DFT results

Q: What does HSE06 give for tetragonal SnNiCu₂ in P4/mmm, #123 (remark: doubtful: it includes the strain energy of another functional's geometry)?
A: The enthalpy of formation is -0.07 eV/atom.
Measurements on SnNiCu2 (alloy, Fm-3m) find a formation enthalpy of -0.1461 eV/atom (298 K, tin solution drop calorimetry).

Q: What does GGA-PBEsol give for La3YO4F4 in I4mm?
A: The enthalpy of formation is -3.88 eV/atom.

Task: estimate the GGA-PBEsol result for tetragonal Zn₂CuZr₃ in P4/mmm, #123.
Answer: enthalpy of formation -0.23 eV/atom

Q: What does BLYP give for monoclinic SnGa₄ in C2/m, #12?
A: The enthalpy of formation is 0.07 eV/atom.

Q: What does MS1 give for trigonal Au₃CsS₂ in P3̄m1, #164?
A: The enthalpy of formation is -0.51 eV/atom.

Task: estimate the r²SCAN result for full-Heusler Ga₂RhLi.
Answer: enthalpy of formation -0.58 eV/atom

Q: What does HSE06 give for A15 PtMo₃ (remark: doubtful: it includes the strain energy of another functional's geometry)?
A: The enthalpy of formation is -0.06 eV/atom.

Task: estimate the HSE06 result for SrBaNH in R3m.
Answer: enthalpy of formation -0.59 eV/atom

Task: estimate the GGA-PBEsol result for monoclinic KH₂PO₃S in Cm, #8.
Answer: enthalpy of formation -1.60 eV/atom

Q: What does GGA-PBEsol give for tetragonal CuZr₄ in I4/mmm, #139?
A: The enthalpy of formation is -0.08 eV/atom.

Task: estimate the HSE06 result for trigonal Ga₄N₂PAs in P3m1, #156 (remark: doubtful: it includes the strain energy of another functional's geometry).
Answer: enthalpy of formation -0.21 eV/atom

Q: What does r²SCAN give for rhombohedral GaZn₃ScSe₆ in R3m, #160?
A: The enthalpy of formation is -1.01 eV/atom.

Task: estimate the r²SCAN result for tetragonal AlAg₆Cd in P4/mmm, #123.
Answer: enthalpy of formation -0.04 eV/atom

Task: estimate the vdW-DF2 result for monoclinic In₃Zn₃As₂PTe₃ in Cm, #8.
Answer: enthalpy of formation -0.36 eV/atom

Task: estimate the r²SCAN result for monoclinic Zr₃N₄ in C2/m, #12.
Answer: enthalpy of formation -1.85 eV/atom

Task: estimate the r²SCAN result for Cd2HgZn3S6 in P3m1.
Answer: enthalpy of formation -0.78 eV/atom

Q: What does rev-vdW-DF2 give for GePbC3 in R-3m?
A: The enthalpy of formation is 1.28 eV/atom.

Q: What does PET-OMat-S (machine-learned potential) give for trigonal ScNaSSe in P3m1, #156?
A: The enthalpy of formation is -1.59 eV/atom.

Q: What does LDA give for TiRhPtAl in I-4m2 (remark: doubtful: it includes the strain energy of another functional's geometry)?
A: The enthalpy of formation is -1.01 eV/atom.

Task: estimate the GGA-PBEsol result for Hf5Ni3 in P4/mmm.
Answer: enthalpy of formation -0.33 eV/atom

Q: What does MACE-MPA-0+D3(BJ) (machine-learned potential) give for trigonal Sn₂PtS₅Se in P3m1, #156?
A: The enthalpy of formation is -0.50 eV/atom.

Q: What does GGA-PBEsol give for tetragonal SnHgCuAuS₄ in I4̄, #82?
A: The enthalpy of formation is -0.23 eV/atom.

Task: estimate the GGA-PBEsol result for monoclinic Hg₄CdSe₄Te in Cm, #8.
Answer: enthalpy of formation -0.26 eV/atom

Task: estimate the r²SCAN result for orthorhombic Hg₂AgBS₄ in Pmn2₁, #31.
Answer: enthalpy of formation -0.30 eV/atom